Formula, Symmetry, System, Method, Remark, Result, experimental value
Ba2Zn2O2SeTe, "P3m1, no. 156", "I replacing Se, 1/4 substitution", PBEsol, "doubtful: the moment doesn't fit the electron count, so bands are partly filled on this k-mesh", computed widest band gap in the vicinity of the Fermi level 0.678 eV; computed E_LUMO − E_HOMO 0.000 eV, -
ordered Si0.5Ge0.1Sn0.4, "C2, no. 5", -, HISS, -, computed widest band gap in the vicinity of the Fermi level 0.780 eV; computed E_LUMO − E_HOMO 0.780 eV, -
AgNCO, "P2_1/m, no. 11", "neutral O vacancy, supercell size: 32 atoms", rev-vdW-DF2, -, computed widest band gap in the vicinity of the Fermi level 2.186 eV; computed E_LUMO − E_HOMO 2.186 eV, -
MgInCl3, "Pm-3m, no. 221", "Br replacing Cl, 1/24 substitution", r²SCAN+rVV10, doubtful: the cell's symmetry or starting geometry may have kept it from a lower structure, computed widest band gap in the vicinity of the Fermi level 3.652 eV; computed E_LUMO − E_HOMO 3.652 eV, -
CaMg2AsSb, "P3m1, no. 156", "neutral Ca on the Mg site (4-fold site), supercell size: 45 atoms", HISS, -, computed widest band gap in the vicinity of the Fermi level 1.882 eV; computed E_LUMO − E_HOMO 1.882 eV, -
ZrBr2I2, "P-1, no. 2", "In replacing Zr, 1/6 substitution", HSE06+D3(BJ), -, computed widest band gap in the vicinity of the Fermi level 2.394 eV; computed E_LUMO − E_HOMO 0.000 eV, -
fergusonite YNbO4, C2/c, -, AM05, -, computed widest band gap in the vicinity of the Fermi level 3.651 eV; computed E_LUMO − E_HOMO 3.651 eV, "band gap = 4.55 eV (monoclinic fergusonite, powder, UV-vis diffuse reflectance)"
orthorhombic CaTiO3, Pnma, "Sr substituting for Ca, 1 in 8", DD-RSH-CAM, -, computed widest band gap in the vicinity of the Fermi level 5.002 eV; computed E_LUMO − E_HOMO 5.002 eV, undoped CaTiO3 (Pnma): band gap = 3.62 eV
sodalite-type C4A3, -, "Cu replacing Ca, 1/8 substitution", PBEsol, -, computed widest band gap in the vicinity of the Fermi level 2.795 eV; computed E_LUMO − E_HOMO 0.000 eV, -
HgZn4S5, I-4, "neutral Hg-on-S antisite (next to 4 Zn), 30-atom cell", HSE06, -, computed widest band gap in the vicinity of the Fermi level 2.583 eV, -
MgCd2HgTe4, "Pm, no. 6", -, sX-LDA, -, computed widest band gap in the vicinity of the Fermi level 1.001 eV; computed E_LUMO − E_HOMO 1.001 eV, -
Fr2MgS2, "Ibam, no. 72", "Te replacing S, 1/12 substitution", LAK, -, computed widest band gap in the vicinity of the Fermi level 2.591 eV; computed E_LUMO − E_HOMO 2.591 eV, -
hafnon (hafnium orthosilicate), -, "Sn replacing Hf, 1/6 substitution", r²SCAN0, -, computed widest band gap in the vicinity of the Fermi level 6.440 eV; computed E_LUMO − E_HOMO 6.440 eV, undoped HfSiO4 (amorphous): band gap = 6.0 eV
cinnabar-type cadmium(II) telluride, -, "P replacing Cd, 1/12 substitution", HSE06, "doubtful: a missing or small moment may come from starting with too little spin, or none", computed widest band gap in the vicinity of the Fermi level 0.540 eV; computed E_LUMO − E_HOMO 0.000 eV; net μ_spin per cell 0.000 μ_B; maximum local spin moment 0.000 μ_B, "undoped CdTe (β, F-43m): band gap = 1.44 eV (300 K)"
Mg2PbF6, P-31m, "neutral Mg vacancy, 27-atom cell", MS2, -, computed widest band gap in the vicinity of the Fermi level 5.431 eV; computed E_LUMO − E_HOMO 0.000 eV, -
Ga4NPAs2, "P-4m2, no. 115", "neutral As on the P site, supercell size: 32 atoms", HSE06, -, computed widest band gap in the vicinity of the Fermi level 0.700 eV; computed E_LUMO − E_HOMO 0.700 eV, -
Ca3STe2, "P6_3/mmc, no. 194", "neutral Te on the S site, supercell size: 36 atoms", PBEsol, -, computed widest band gap in the vicinity of the Fermi level 1.350 eV; computed E_LUMO − E_HOMO 1.350 eV, -
LuBiO4, "C2/c, no. 15", -, HSE06, -, computed widest band gap in the vicinity of the Fermi level 3.188 eV; computed E_LUMO − E_HOMO 2.290 eV, -
Mg2LaTaN4, Pmn21, "P substituting for N (site 1 of 3), 1 in 16", HSE06, -, computed widest band gap in the vicinity of the Fermi level 3.324 eV; computed E_LUMO − E_HOMO 3.324 eV, -
Ga4Al4Te3Se5, "P3m1, no. 156", "P replacing Te (site 1 of 3), 1/9 substitution", r²SCAN+D3(BJ), "doubtful: the moment doesn't fit the electron count, so bands are partly filled on this k-mesh", computed widest band gap in the vicinity of the Fermi level 0.473 eV; computed E_LUMO − E_HOMO 0.000 eV, -
silver tetracyanoborate (AgBC4N4), "P-43m, no. 215", "As replacing C, 1/16 substitution", DD-RSH-CAM, "doubtful: a hybrid seldom loses a moment, so this one has probably kept a false state from its start", computed widest band gap in the vicinity of the Fermi level 3.928 eV; computed E_LUMO − E_HOMO 0.000 eV; net μ_spin per cell 0.000 μ_B; maximum local spin moment 0.306 μ_B, -
4H-tin(IV) sulfide, -, "Lu replacing Sn, 1/8 substitution", r²SCAN+rVV10, -, computed widest band gap in the vicinity of the Fermi level 1.078 eV; computed E_LUMO − E_HOMO 0.000 eV, "undoped SnS2 (4-layer polytype, P63mc): band gap = 2.22 eV (optical absorption)"
chalcopyrite silver aluminium telluride, -, "Ge replacing Te, 1/16 substitution", r2SCAN, -, computed widest band gap in the vicinity of the Fermi level 1.153 eV; computed E_LUMO − E_HOMO 0.521 eV, undoped AgAlTe2 (I-42d): band gap = 2.3 eV
CuSi2P3, "Cc, no. 9", "Ge replacing P (site 3 of 3), 1/18 substitution", HSE06, -, computed widest band gap in the vicinity of the Fermi level 0.801 eV; computed E_LUMO − E_HOMO 0.000 eV, -
wurtzite zinc(II) sulfide, "P6_3mc, no. 186", "Zr replacing Zn, 1/18 substitution", revM11, doubtful, computed widest band gap in the vicinity of the Fermi level 5.786 eV; computed E_LUMO − E_HOMO 5.786 eV, "undoped ZnS (2H, P63mc): band gap = 3.91 eV (2 K, gap at Gamma)"
Ga3Al5As7Sb, "Cm, no. 8", -, HISS, -, computed widest band gap in the vicinity of the Fermi level 1.976 eV; computed E_LUMO − E_HOMO 1.976 eV, -
ordered CdS0.5Te0.5, "R3m, no. 160", "neutral Cu interstitial, supercell size: 48 atoms", HSE06, -, computed widest band gap in the vicinity of the Fermi level 0.728 eV; computed E_LUMO − E_HOMO 0.000 eV, -
clinopyroxene magnesium metagermanate, -, "S replacing O (site 2 of 3), 1/24 substitution", HISS, -, computed widest band gap in the vicinity of the Fermi level 4.562 eV; computed E_LUMO − E_HOMO 4.562 eV, "undoped MgGeO3 (Pbca): optical gap = 5.68 eV (polycrystal, 295 K, diffuse reflectance)"
CuBSe2, "Pna2_1, no. 33", -, B1WC, -, computed widest band gap in the vicinity of the Fermi level 2.639 eV; computed E_LUMO − E_HOMO 2.639 eV, -
InPS2Se2, "P1, no. 1", "Bi replacing S (site 1 of 2), 1/12 substitution", DD-RSH-CAM, -, computed widest band gap in the vicinity of the Fermi level 1.872 eV; computed E_LUMO − E_HOMO 1.872 eV; net μ_spin per cell 1 μ_B; maximum local spin moment 0.424 μ_B, -
potassium tetrafluoroargentate (KAgF4), "I4/mcm, no. 140", "Hg replacing Ag, 1/4 substitution", DD-RSH-CAM, doubtful, computed widest band gap in the vicinity of the Fermi level 6.207 eV, -
tetragonal barium molybdate(VI), -, "Pb replacing Mo, 1/4 substitution", RS-DDH, doubtful, computed widest band gap in the vicinity of the Fermi level 3.937 eV, "undoped BaMoO4 (scheelite, I41/a): optical gap = 4.3 eV (powder, solid-state synthesis at 900 C, crystallite size 154 nm, UV-Vis absorption)"